Computed values

Q: What does DFT (PBEsol) give for orthorhombic MoP2 (Cmc21)?
A: The D(E) averaged from about 0.4 eV below to about 0.4 eV above EF is 0.177 states/eV per atom.

Task: estimate the r2SCAN meta-GGA result for SrZnO2 (P3121).
Answer: calculated widest DOS gap near the Fermi level EF 2.743 eV and calculated electronic gap between occupied and empty levels 2.743 eV
Experimentally, SrZnO2 (Pnma) has a band gap of 3.95 eV (nanostructure, optical absorption edge).

Task: estimate the DFT (PBEsol) result for monoclinic BaCu4P2 (P2/m).
Answer: atomic volume 16.7 A^3/atom

Task: estimate the PET-OMat-S+D3(BJ) (machine-learned potential) result for titanium on the aluminum site (TiAl) (next to 1 Cl) in monoclinic ordered AlTeCl0.5I0.5 (Cm) (1 in 12).
Answer: ΔE_sub 0.26 eV

Task: estimate the rev-vdW-DF2 result for monoclinic ordered GaGeTe0.75S0.25 (Pm).
Answer: Te–neighbour distance averaged over the 3 closest atoms 2.680 angstrom and S–neighbour distance averaged over the 3 closest atoms 2.437 angstrom

Q: What does r²SCAN+SOC give for the (101) surface of Pt2Ag3 (I4/mmm) (8.3 Å film) (remark: doubtful: it includes the strain energy of another functional's geometry)?
A: The surface energy is 1.33 J/m^2.

Task: estimate the HSE06 hybrid DFT result for W substituting for Ta in MgTaRh2 (P4/mmm) (1 in 8).
Answer: ΔE_sub 0.54 eV

Task: estimate the r²SCAN+D3(BJ)-ATM result for the (001) surface of VOF (P41212) (9.1 Å film).
Answer: E_vac − E_CBM 3.66 eV

Q: What does TM give for triclinic Mg3Pb12Te2S10Se3 (P1) (far pair)?
A: The calculated widest DOS gap near the Fermi level EF is 0.604 eV and the calculated electronic gap between occupied and empty levels is 0.604 eV.

Q: What does DFT (PBEsol) give for the (11-20) surface of In5Te2SeS2 (R-3m) (8.3 Å film)?
A: The D(E) averaged from about 0.2 eV below to about 0.2 eV above EF is 0.400 states/eV per atom.

Task: estimate the HSE06 hybrid DFT result for a neutral nitrogen self-interstitial (N_{i}) in trigonal CrMoCN (P-3m1) (32-atom cell).
Answer: D(E) averaged from about 0.4 eV below to about 0.4 eV above EF 0.259 states/eV per atom

Task: estimate the HSE06 hybrid DFT result for monoclinic SrAgAuSnS4 (C2).
Answer: orientationally averaged effective hole mass (harmonic average) 0.494 m_0 and formation energy referenced to the I222 phases of SrAu2SnS4 and SrAg2SnS4 3.972 meV/atom

Q: What does HSE06 hybrid DFT give for hafnium on the platinum site (HfPt) (site 1 of 2) in D024 TiPt3 (1 in 24)?
A: The D(E) averaged from about 0.4 eV below to about 0.4 eV above EF is 0.308 states/eV per atom.

Task: estimate the BEEF-vdW result for a (110)-oriented surface of tetragonal HfPd5In4 (P4/mmm) (4.7 Å film) (remark: doubtful: it includes the strain energy of another functional's geometry).
Answer: surface energy 0.85 J/m^2

Task: estimate the rMS-RPBEl result for tetragonal BaPtIn3 (P4/nmm).
Answer: D(E) averaged from about 0.4 eV below to about 0.4 eV above EF 0.488 states/eV per atom

Task: estimate the SevenNet-l3i5+D3(BJ) (machine-learned potential) result for tetragonal MgBeSe2 (I-42d).
Answer: atomic volume 20.9 A^3/atom